First-principles data

Task: estimate the r²SCAN result for cubic LiAg$_2$Cd [Fm$\bar{3}$m, no. 225].
Answer: calculated bandgap 0.00 eV

Q: What does GGA-PBEsol give for trigonal WNb$_2$C$_3$ [P$\bar{3}$m1, no. 164]?
A: The calculated bandgap is 0.00 eV.

Task: estimate the PBE+D3(BJ) result for cubic AgCu$_2$Sn [Fm$\bar{3}$m, no. 225] (+1.5% (111) biaxial strain).
Answer: calculated bandgap 0.00 eV

Q: What does GGA-PBE give for trigonal CoAuAl$_3$ [P3m1, no. 156]?
A: The calculated bandgap is 0.00 eV.

Q: What does HSE06@PBE give for orthorhombic CdZnSiO$_4$ [Imma, no. 74]?
A: The calculated bandgap is 2.76 eV.

Q: What does GGA-PBEsol give for cubic ordered BaTe$_{0.75}$Se$_{0.25}$ [Pm$\bar{3}$m, no. 221]?
A: The calculated bandgap is 1.49 eV.

Task: estimate the GGA-PBE result for ZnTlInO4 [R3m].
Answer: calculated bandgap 0.00 eV

Experimentally, Si (Fd-3m) has a band gap of 1.11 eV (diamond, 298 K).
Task: estimate the HSEsol result for diamond cubic Si [Fd$\bar{3}$m, no. 227].
Answer: calculated bandgap 1.08 eV

Task: estimate the HSE03 result for orthorhombic SrCaAsI [Pmm2, no. 25] (-0.5% (001) biaxial strain).
Answer: calculated bandgap 1.16 eV

Task: estimate the SCAN result for monoclinic Mo$_3$Fe$_3$AlGe [Pm, no. 6] (+1.6% (010) biaxial strain).
Answer: calculated bandgap 0.00 eV

In the lab, RbI (Fm-3m) shows a band gap of 6.1 eV (rocksalt).
Q: What does GW (G₀W₀@LDA) give for rock-salt RbI?
A: The calculated bandgap is 5.87 eV.

Task: estimate the LDA result for monoclinic ordered W$_{0.5}$Mo$_{0.5}$O$_3$ [Pm, no. 6] (strained +1.5% in shear between [100] and [010]).
Answer: calculated bandgap 1.23 eV

Task: estimate the GGA-PBEsol result for tetragonal Cs$_2$CuBiBr$_6$ [P4/mmm, no. 123].
Answer: calculated bandgap 0.00 eV

As measured, unstrained PbSe (Fm-3m) has a band gap of 0.26 eV (295 K, optical absorption edge).
Q: What does GW (G₀W₀@LDA) give for rock-salt PbSe [Fm$\bar{3}$m, no. 225] (+2% biaxial strain parallel to (111), zero out-of-plane strain)?
A: The calculated bandgap is 0.59 eV.

Experiment gives unstrained InSe (R3m) a band gap of 1.22 eV (modulated reflectance at room temperature).
Task: estimate the LDA result for InSe [I4/mcm] (-3% uniaxial strain along [001]).
Answer: calculated bandgap 0.00 eV

Measurements on RbSrFe4As4 (1144, P4/mmm) find a band gap of 0 eV (a metal, no gap).
Task: estimate the GGA-PBE result for monoclinic RbSrFe$_4$As$_4$ [C2/m, no. 12].
Answer: calculated bandgap 0.00 eV